{"compound": "RhCoBi₂O₆", "space_group": "C2/m", "method": "r²SCAN", "heat of formation [eV/atom]": -1.13}
{"compound": "SnAlSc₆B₂", "space_group": "Fm-3m", "method": "GGA-PBE", "net magnetic moment μ [μB/atom]": 0.00}
{"compound": "GaTaOs₂", "space_group": "Fm-3m", "method": "GGA-PBE", "heat of formation [eV/atom]": -0.29}
{"compound": "FeMgO₂", "space_group": "C2/m", "method": "r2SCAN+U", "atomic volume [Å^3/atom]": 9.9}
{"compound": "Rb2PdCl4", "space_group": "P4/mmm", "method": "HSEsol", "theoretical smallest direct band-gap energy Eg,dir [eV]": 3.34, "ρ_calc [g/cc]": 3.11, "formation energy with respect to competing phases [meV/atom]": -54}
{"compound": "CoCsO₂", "space_group": "C2/c", "system": "transition: Néel", "experiment": "CoCsO2 (Cmce): Néel temperature 423.7 K (by muon-spin relaxation)", "method": "r2SCAN linear response, Monte Carlo", "Néel temperature from linear-response theory [K]": 513}
{"compound": "strontium fluorosilicate", "space_group": "R-3m", "method": "r2SCAN+rVV10", "ρ_calc [g/cc]": 4.17, "formation energy with respect to competing phases [meV/atom]": -131, "cohesive energy (E_coh) [eV/atom]": 5.37}
{"compound": "CrMnBeO₄", "space_group": "P2₁/c", "method": "r2SCAN+U", "heat of formation [eV/atom]": -2.41}
{"compound": "BeMnN2", "space_group": "I-42d", "method": "r²SCAN", "net magnetic moment μ [μB/atom]": 0.74}
{"compound": "Na2Ag2Ge", "space_group": "Fdd2", "method": "r²SCAN", "theoretical energy gap [eV]": 0.27}
{"compound": "Be₂MgLa₂O₆", "space_group": "R-3m", "method": "r2SCAN+rVV10", "atomic volume [Å^3/atom]": 11.3}
{"compound": "MgZr2N3", "space_group": "Immm", "method": "r²SCAN", "ρ_calc [g/cc]": 5.94, "formation energy with respect to competing phases [meV/atom]": 14, "cohesive energy (E_coh) [eV/atom]": 6.30, "density of states at the Fermi level [per eV per atom]": 0.20}